crystal, space group, lab value, method, volume [Å³/atom]
TiS2 (titanium disulfide), Pa-3, TiS2 (C2/m): volume 39.12 Å³/atom (diffraction), rev-vdW-DF2, 17.8